DFT results

DFT-r2SCAN gives hexagonal TiBiSe2 (space group P-6m2, #187) a theoretical bandgap energy of 0.00 eV. r2SCAN+SOC gives orthorhombic TiRh2 (space group Cmmm, #65) ((001) plane strained biaxially by +1%) a theoretical bandgap energy of 0.00 eV. revM06 predicts that Al3N2P (space group Imm2) has a theoretical bandgap energy of 2.00 eV. DFT (LDA) predicts that trigonal SrRu2O6 (space group P-31m, #162) has a theoretical bandgap energy of 0.00 eV. Measurements on it find a band gap of 0.4 eV (single crystal, 10 K, Ru L3 RIXS). r2SCAN+rVV10 gives monoclinic LaScInN3 (space group P2/m, #10) a theoretical bandgap energy of 0.64 eV. DFT-HSE06 gives tetragonal BaMgBiF (space group P4/nmm, #129) ((001) plane strained biaxially by +2%) a theoretical bandgap energy of 1.52 eV. Measurements on unstrained BaMgBiF (LaOAgS-type (1111) tetragonal, P4/nmm) find a band gap of 0.9 eV (powder, diffuse reflectance). DFT-r2SCAN predicts that MgCdSn2As4 (space group I-4) has a theoretical bandgap energy of 0.51 eV. PBEsol+SOC gives tetragonal TbRu2B2 (space group I4/mmm, #139) a theoretical bandgap energy of 0.00 eV. DFT-HSE06 predicts that orthorhombic Rb2Na2MgZn3As4 (space group Fmm2, #42) (external pressure of 3 GPa) has a theoretical bandgap energy of 1.12 eV. DFT-HSE06 gives hexagonal La2O3 ([1-100] axis strained uniaxially by +2%) a theoretical bandgap energy of 5.17 eV. Measurements on unstrained La2O3 (P-3m1) find a band gap of 5.5 eV (optical edge). DFT-HSE06 gives PdNi3Si4 (space group Amm2) (-2% biaxial strain in the (100) plane) a theoretical bandgap energy of 0.00 eV. DFT-HSE06 predicts that tetragonal ZnTiN2 (space group I-42d, #122) has a theoretical bandgap energy of 2.75 eV. WC+SOC predicts that rhombohedral LaPt2Si (space group R-3m, #166) has a theoretical bandgap energy of 0.00 eV. mBEEF predicts that trigonal Ta2Si (space group P-3m1, #164) has a theoretical bandgap energy of 0.00 eV. Experimentally, Ta2Si (I4/mcm) has a band gap of 0 eV (metallic, no gap). DFT-HSE06 predicts that rhombohedral KNa2Au3SbP (space group R3m, #160) (+1.6% (0001) biaxial strain, out-of-plane dimension fixed) has a theoretical bandgap energy of 0.95 eV. SOGGA11 gives tetragonal ZnTlInSnP4 (space group I-4, #82) a theoretical bandgap energy of 0.25 eV. PBEsol+DMFT predicts that cubic Ni2SnO4 (space group Fd-3m, #227) (remark: not the ground state) has a theoretical bandgap energy of 2.52 eV. ωB97X predicts that 4H-SiC (space group P63mc) (+2.4% uniaxial strain along [11-20], other dimensions held) has a theoretical bandgap energy of 7.96 eV. When unstrained SiC (4H, P63mc) is measured, the band gap is 3.26 eV (300 K). DFT-HSE06 predicts that MgAg3B (space group P63/mmc) has a theoretical bandgap energy of 0.00 eV. WC predicts that hexagonal SrNi2In3 (space group P6/mmm, #191) has a theoretical bandgap energy of 0.00 eV. DSH gives rhombohedral CaMgTl2Br6 (space group R-3, #148) a theoretical bandgap energy of 5.67 eV. DFT-PBEsol predicts that tetragonal Ga2Te5 (space group I4/m, #87) has a theoretical bandgap energy of 0.73 eV. Measurements on Ga2Te5 (I4/m) find a smallest direct gap of 1.36 eV (film, optical absorption corrected for scattering). DFT-HSE06 gives SnPAsO6 (space group P312) (on the lattice of SnVAsO6) (remark: doubtful) a theoretical bandgap energy of 1.00 eV. r2SCAN+SOC gives tetragonal Au2AgZn (space group P4/mmm, #123) (external pressure of 16 GPa) a theoretical bandgap energy of 0.00 eV. HSE06+D3(BJ) predicts that Bi2Te3 (space group C2/m) has a theoretical bandgap energy of 0.86 eV. As measured, Bi2Te3 (Sb2Te3 type) has a band gap of 0.13 eV (single crystal, 290 K, indirect, nearly intrinsic crystal, optical transmission). DFT-HSE06 predicts that tetragonal AlBN2 (space group P-4m2, #115) ((110) plane strained biaxially by +1.5%) has a theoretical bandgap energy of 4.44 eV. DFT-HSE06 predicts that tetragonal Al5P4Sb (space group I-4, #82) has a theoretical bandgap energy of 2.05 eV. DFT-HSE06 predicts that Ti3RuPd4 (space group P4/mmm) has a theoretical bandgap energy of 0.00 eV. GW (G0W0@r2SCAN) predicts that TiGeO4 (space group F-43m) has a theoretical bandgap energy of 7.18 eV. DFT (LDA) predicts that tetragonal Na2CaSbH (space group P4/mmm, #123) has a theoretical bandgap energy of 0.38 eV. DFT (LDA) gives HfCu3Se2S2 (space group Cmm2) a theoretical bandgap energy of 0.00 eV. HSE03 predicts that tetragonal Y3PtNi2 (space group P4/mmm, #123) has a theoretical bandgap energy of 0.00 eV.